[GGA-PBEsol] tetragonal Zn2SiO4 (zinc orthosilicate) [I-42m, no. 121], uniaxial strain ε = +0.5% along [001]: volume per atom = 12.3 Å³/atom; vs experiment: unstrained Zn2SiO4 (R-3): volume = 12.42 Å³/atom (diffraction)
[r²SCAN] monoclinic Ra3Sr3SO5 [Cm, no. 8]: direction-averaged optical dielectric constant = 3.954, mean long-wavelength refractive index = 1.988
[GGA-PBEsol] orthorhombic Sc3GeSe2 [Immm, no. 71], uniaxial strain ε = -1.5% along [100]: volume per atom = 19.8 Å³/atom
[GGA-PBEsol] CaLaLiS3 [C2/m], on the lattice of CaYLiS3: static k value = 18.5
[LC-ωPBE] NaSbS2 [R3m]: calculated VBM–CBM gap = 5.57 eV; vs experiment: NaSbS2 (C2/c): optical gap = 1.73 eV (at room temperature, by diffuse reflectance, on a powder)
[GGA-PBEsol] tetragonal MgNbGa2 [P4/mmm, no. 123]: volume per atom = 16.2 Å³/atom
[LDA (VWN)] GaCl [C2/m], +1.2% shear strain between [100] and [010]: calculated VBM–CBM gap = 0.36 eV
[GGA-PBEsol] Cr4Ru [I4/m], +1% biaxial strain in the (001) plane: mean density of states in a window of roughly ±0.2 eV centred on E_F = 1.156 states/eV per atom, elastic strain energy = 3.692 meV per atom, average in-plane stress (tensile positive) = 5.018 GPa
[r²SCAN] NbCo2Zn [Fm-3m], +1.2% biaxial strain in the (001) plane (remark: without LO-TO splitting): highest-frequency Γ mode without LO–TO splitting = 230 cm⁻¹
[GGA-PBEsol] cubic CaYCuAl [F-43m, no. 216]: E_f = -0.17 eV per atom
[PET-OMAD-S (machine-learned potential)] hexagonal ScHf5 [P-62m, no. 189]: E_f = -0.01 eV per atom
[GGA-PBEsol] tetragonal Li2Cu2TiS4 [I-42m, no. 121]: elastic constant C13 = 28.45 GPa, elastic constant C33 = 56.00 GPa, elastic constant C44 = 9.91 GPa, Poisson's ratio (Voigt–Reuss–Hill average) = 0.320, polycrystalline P-wave velocity = 4.713 km s⁻¹, v_t (polycrystal) = 2.427 km s⁻¹